Computed values

Q: What does HSE give for ZnInAsSe (R3m, rhombohedral)?
A: The theoretical minimum vertical gap between the valence and conduction bands is 0.98 eV and the theoretical Eg (with SOC) is 0.85 eV.

Q: What does HSE06+D3 give for zirconium(IV) selenide (ZrSe2) (P-3m1, trigonal)?
A: The theoretical minimum vertical gap between the valence and conduction bands is 1.56 eV, the theoretical Eg (with SOC) is 0.42 eV, the volumetric mass density is 5.81 g/cc and the energy relative to competing phases is -86 meV/atom.
As measured, ZrSe2 (P-3m1) has a smallest direct gap of 1.61 eV, a band gap of 1.12 eV (single crystal, optical absorption) and a density of 5.47 g/cm³.

Q: What does HSE give for LiGe3SbTe5 (R3m, rhombohedral)?
A: The theoretical minimum vertical gap between the valence and conduction bands is 1.17 eV.

Q: What does HSE give for cadmium niobate (Cd2Nb2O7) (Fd-3m, cubic)?
A: The theoretical minimum vertical gap between the valence and conduction bands is 4.09 eV, the volumetric mass density is 6.22 g/cc and the energy relative to competing phases is 13 meV/atom.
In the lab, Cd2Nb2O7 (Fd-3m) shows a density of 6.28 g/cm³ (cubic, 298 K).

Task: estimate the HSE result for Bi3GaO6 (bismuth gallium oxide) (Cmc21, orthorhombic).
Answer: theoretical minimum vertical gap between the valence and conduction bands 4.04 eV, theoretical Eg (with SOC) 3.14 eV, volumetric mass density 8.34 g/cc and energy relative to competing phases 64 meV/atom

Q: What does HSE give for Ge3As2P (C2/m)?
A: The theoretical minimum vertical gap between the valence and conduction bands is 1.40 eV.

Task: estimate the HSE result for YGa3N4 (yttrium gallium nitride) (Cm, monoclinic).
Answer: theoretical minimum vertical gap between the valence and conduction bands 2.83 eV, theoretical Eg (with SOC) 2.52 eV, volumetric mass density 5.67 g/cc and energy relative to competing phases 216 meV/atom

Q: What does HSE give for BeGa2O4 (beryllium gallium oxide) (R-3, rhombohedral)?
A: The theoretical minimum vertical gap between the valence and conduction bands is 5.00 eV.

Q: What does HSE give for zinc polonide (ZnPo) (F-43m, cubic)?
A: The theoretical minimum vertical gap between the valence and conduction bands is 0.54 eV.

Task: estimate the HSE result for La3BiS6 (lanthanum bismuth sulfide) (P21/m, monoclinic).
Answer: theoretical minimum vertical gap between the valence and conduction bands 1.82 eV

Q: What does HSE give for Mg2ZnS3 (magnesium zinc sulfide) (Cmc21, orthorhombic)?
A: The theoretical minimum vertical gap between the valence and conduction bands is 4.19 eV.

Task: estimate the HSE result for Lu3AlO6 (lutetium aluminum oxide) (R-3, rhombohedral).
Answer: theoretical minimum vertical gap between the valence and conduction bands 6.31 eV

Q: What does HSE give for potassium metaarsenate (KAsO3) (P-1, triclinic)?
A: The theoretical minimum vertical gap between the valence and conduction bands is 5.37 eV.

Q: What does HSE give for NaLa(CO3)2 (Pmc21, orthorhombic)?
A: The theoretical minimum vertical gap between the valence and conduction bands is 6.69 eV, the theoretical Eg (with SOC) is 6.60 eV, the volumetric mass density is 3.88 g/cc and the energy relative to competing phases is -18 meV/atom.

Q: What does HSE give for MnTi2S6 (manganese titanium sulfide) (P-3m1, trigonal)?
A: The theoretical minimum vertical gap between the valence and conduction bands is 1.11 eV.

Q: What does HSE give for zinc-blende cadmium(II) selenide?
A: The theoretical minimum vertical gap between the valence and conduction bands is 1.47 eV, the volumetric mass density is 5.48 g/cc and the energy relative to competing phases is -432 meV/atom.
Measurements on CdSe (F-43m) find a band gap of 1.7 eV (sphalerite, 300 K, direct) and a density of 5.74 g/cm³ (zincblende, 300 K).

Q: What does HSE give for LiBeAs (lithium beryllium arsenide) (P4/nmm, tetragonal)?
A: The theoretical minimum vertical gap between the valence and conduction bands is 1.92 eV, the volumetric mass density is 3.52 g/cc and the energy relative to competing phases is -108 meV/atom.
When LiBeAs (P4/nmm) is measured, the density is 3.41 g/cm³ (ZrSiS type, single crystal).

Task: estimate the HSE result for wolframite-type scandium orthotantalate.
Answer: theoretical minimum vertical gap between the valence and conduction bands 5.83 eV, volumetric mass density 6.91 g/cc and energy relative to competing phases -68 meV/atom

Q: What does r2SCANh give for Ag2MgGeSe4 (I-4, tetragonal)?
A: The theoretical minimum vertical gap between the valence and conduction bands is 1.62 eV, the theoretical Eg (with SOC) is 1.58 eV, the volumetric mass density is 5.06 g/cc and the energy relative to competing phases is 8 meV/atom.

Q: What does HSE give for BeSiAsP (Cc, monoclinic)?
A: The theoretical minimum vertical gap between the valence and conduction bands is 1.69 eV.

Q: What does HSE give for ZnSiAsP (Cc)?
A: The theoretical minimum vertical gap between the valence and conduction bands is 1.79 eV and the theoretical Eg (with SOC) is 1.76 eV.

Q: What does HSE give for Ba2NdSbO6 (R-3, rhombohedral) (remark: 4f levels left out)?
A: The theoretical minimum vertical gap between the valence and conduction bands is 5.92 eV.

Task: estimate the HSE result for MgHgSn2P4 (magnesium mercury tin phosphide) (I-4, tetragonal).
Answer: theoretical minimum vertical gap between the valence and conduction bands 1.29 eV

Q: What does HSE give for K3DySb2O6 (P-3m1, trigonal) (remark: 4f levels left out)?
A: The theoretical minimum vertical gap between the valence and conduction bands is 4.29 eV and the theoretical Eg (with SOC) is 3.81 eV.